Calculated properties

Ge3SiO8 (C2), +1% uniaxial strain along [100] / PBE / volume: 15.7 Å³ per atom
IrPd7Ge2Si6 (Pm) / r²SCAN / formation energy: -0.52 eV per atom
cubic perovskite KNiF3, +0.75% biaxial strain in the (001) plane / r²SCAN (remark: not the ground state) / net magnetic moment: 0.40 μB per atom
LaYV2O6 (P4/mmm, tetragonal) / PBE (remark: not the ground state) / density: 6.136 g/cm³ / mean distance to the nearest neighbour: 2.079 Å / lattice constant a: 3.873 Å / lattice constant c: 7.681 Å / mean distance from the Y site to its 12 nearest neighbours: 2.698 Å
hcp Mg / r²SCAN / volume: 22.4 Å³ per atom [experiment: volume = 23.24 Å³/atom (diffraction)]
LiIr (P-6m2, hexagonal), +4.5% shear strain between [0001] and [11-20] / PBE (remark: doubtful) / mean Fermi velocity: 4.823 10⁵ m/s
Hf2WVO8 (Cmmm), +1% biaxial strain in the (100) plane / r²SCAN / net magnetic moment: 0.25 μB per atom
Al2SeS, isolated sheet, on the lattice of Ga2SeS / optB88-vdW / electron affinity: 4.08 eV